DFT results

At the DFT (PBEsol) level, LaPt<sub>5</sub> [P6/mmm] ((0001)-plane biaxial strain: +3%, cell clamped out of plane) shows a mean nearest-neighbour distance of 2.792 Å, a minimum first-shell coordination distance d<sub>min</sub> of Pt of 2.711 Å and a maximum distance from Pt to its first-shell neighbors of 2.772 Å.

According to DFT-LDA, ReNi<sub>2</sub>Zn [Pmmm] has a density of states N(E) averaged over approximately E<sub>F</sub> ± 0.2 eV of 0.801 states/eV per atom and a Fermi-surface average of v<sub>F</sub> of 2.642 10⁵ m/s.

According to DFT (PBEsol), ordered Ga<sub>0.5</sub>Al<sub>0.5</sub>As [P3m1] has a lattice constant a of 4.001 Å, a unit-cell edge length c of 6.585 Å, a theoretical density of 4.485 g cm⁻³ and a mean nearest-neighbour distance of 2.454 Å.

At the DFT (PBEsol) level, ZnGa<sub>2</sub>O<sub>4</sub> spinel (under uniaxial strain of +3% in the [111] direction, other dimensions fixed) shows a mean nearest-neighbour distance of 1.996 Å, a minimum first-shell coordination distance d<sub>min</sub> of O of 1.988 Å and a maximum distance from O to its first-shell neighbors of 2.018 Å.

At the DFT (PBEsol) level, Cd5Ga3 [Pmmm] shows a maximum distance from Ga to its first-shell neighbors of 3.336 Å.

At the RPBE level, Zr<sub>2</sub>Ti<sub>2</sub>Hf<sub>3</sub>Si<sub>5</sub> [C2] (remark: doubtful: it includes the strain energy of another functional's geometry) shows an E<sub>f</sub> of -0.4 eV per atom.

At the DFT (PBE) level, ZnSiO<sub>3</sub> [R32] shows a compression modulus of 210 GPa. In the lab, ZnSiO3 (ilmenite) shows a bulk modulus of 216 GPa (K' assumed 4, static compression XRD).

According to r2SCAN+rVV10, ordered Ca<sub>2</sub>Sb<sub>0.5</sub>As<sub>0.5</sub> [I4mm] (remark: doubtful: the gap is so narrow that the bands may be crossed or inverted) has a computed energy band gap of 0.1 eV.

At the AM05 level, MnCoNi<sub>6</sub> [P4/mmm] (+1.6% (001) biaxial strain) (remark: doubtful: it includes the strain energy of another functional's geometry) shows a strain energy E<sub>s</sub> of 5.969 meV/atom.

According to PET-MAD-S 1.6 (machine-learned potential), Ta<sub>2</sub>W<sub>3</sub>CN<sub>4</sub> [I4/mmm] has an E<sub>f</sub> of -0.4 eV per atom.

At the PET-MAD-S 1.6 (machine-learned potential) level, PtZnSeTe [P4/mmm] (uniaxially strained by -1.2% along [110]) shows a mean atomic volume of 20 A^3/atom.

At the PET-OMAD-S (machine-learned potential) level, Ga3P2As [P3m1] shows a Hill-averaged shear modulus G<sub>H</sub> of 42.34 GPa, a VRH Young's modulus of 106.5 GPa, an elastic stiffness coefficient c<sub>11</sub> of 138.2 GPa, an elastic stiffness coefficient c<sub>12</sub> of 45.96 GPa, an elastic stiffness coefficient c<sub>13</sub> of 36.02 GPa and an elastic stiffness coefficient c<sub>33</sub> of 147.7 GPa.

According to DFT (PBE), CdI2-type IrTe<sub>2</sub> has a mean atomic volume of 25 A^3/atom. When IrTe2 (C2) is measured, the volume is 23.77 Å³/atom (100 K, diffraction).

According to DFT (PBEsol), MnSe [P6<sub>3</sub>/mmc] (remark: not the ground state) has a net spin moment of 1.9 μB/atom.

At the WC level, a free-standing 2D crystal of SnWSe<sub>4</sub> shows a density of states N(E) averaged over approximately E<sub>F</sub> ± 0.2 eV of 0.274 states/eV per atom.

According to HSE06 hybrid DFT, a free-standing 2D crystal of SnSe<sub>2</sub> has a conduction band minimum below the vacuum level of 5.0 eV.

At the PET-MAD-S 1.6+D3(BJ) (machine-learned potential) level, YScInN<sub>3</sub> [Imm2] (remark: without LO-TO splitting) shows a maximum zone-center phonon frequency (no LO-TO splitting) of 544 cm⁻¹.

According to DFT (PBE), Ni<sub>6</sub>Tl<sub>4</sub>B [P6<sub>3</sub>/mmc] has a mean atomic volume of 16 A^3/atom.

According to PBE+D3(BJ), InN (-0.75% (0001) biaxial strain) has a wavenumber of the lowest-lying optical phonon at the Brillouin zone centre (negative if imaginary) of 79.63 cm⁻¹.

According to DFT (PBE), ordered Hf<sub>0.5</sub>Ti<sub>0.5</sub>NiSn [Pmn2<sub>1</sub>] (+3% (100) biaxial strain) has a strain energy E<sub>s</sub> of 22.79 meV/atom and an average in-plane stress (tensile positive) of 6.268 GPa.

According to PET-OMat-S (machine-learned potential), Zr<sub>2</sub>AgNi [P4/mmm] has an E<sub>f</sub> of -0.2 eV per atom.

According to r2SCAN+rVV10, SrCuZnGe<sub>2</sub> [I-4m2] (-0.75% (001) biaxial strain) has a density of states N(E) averaged over approximately E<sub>F</sub> ± 0.2 eV of 0.203 states/eV per atom.

At the PBE+D4 level, 3C-AlN (under uniaxial strain of +1.5% in the [111] direction, other dimensions fixed) shows a wavenumber of the lowest-lying optical phonon at the Brillouin zone centre (negative if imaginary) of 636.6 cm⁻¹, a relative permittivity ε<sub>r</sub> (electronic contribution, averaged over directions) of 4.604, an isotropically averaged refractive index n(λ → ∞) of 2.146 and a linear birefringence (e-ray index minus o-ray index) of 0.012. Experimentally, unstrained AlN (wurtzite, P63mc) has a refractive index of 2.25 (at 400 nm). Experimentally, unstrained AlN (zinc blende, F-43m) has an electronic permittivity of 4.2.

At the DFT (PBE) level, CdSnN<sub>2</sub> [R3m] (at 3 GPa) shows a density of states N(E) averaged over approximately E<sub>F</sub> ± 0.2 eV of 0.170 states/eV per atom and a Fermi-surface average of v<sub>F</sub> of 1.870 10⁵ m/s.

According to DFT (PBEsol), ZrGeSiO<sub>6</sub> [P2] (at 5 GPa) has a mean atomic volume of 17 A^3/atom.

At the DFT (PBEsol) level, ordered KCl<sub>0.75</sub>Br<sub>0.25</sub> [R-3m] (+1% (0001) biaxial strain) shows a strain component in the direction normal to (0001) of -1.065 %.

According to SevenNet-l3i5 (machine-learned potential), ordered Hf<sub>0.5</sub>Ti<sub>0.5</sub>C [Pmmn] (+1.5% (010) biaxial strain) has a mean atomic volume of 12 A^3/atom.

At the DFT (PBE) level, ordered Sn<sub>0.5</sub>Si<sub>0.5</sub>O<sub>2</sub> [Cmmm] shows a maximum distance from Si to its first-shell neighbors of 1.881 Å.

At the rVV10 level, Ge2SSe [Pmn21] (at 3 GPa) shows a maximum distance from S to its first-shell neighbors of 2.505 Å and a relative volume variation of -7.870 %.

At the GW (G0W0 from PBE) level, GeSiO4 [P63] (at 9 GPa) shows a computed smallest valence-to-conduction band gap at the same k-point of 7.679 eV.

According to SevenNet-l3i5 (machine-learned potential), PtPd<sub>2</sub>NiSi<sub>4</sub> [Pm] (+0.75% (001) biaxial strain) has a strain energy E<sub>s</sub> of 0.759 meV/atom and an average in-plane stress (tensile positive) of 1.123 GPa.

According to r2SCAN meta-GGA, CoCuBC [Amm2] (remark: doubtful: it includes the strain energy of another functional's geometry) has an E<sub>f</sub> of 0.4 eV per atom.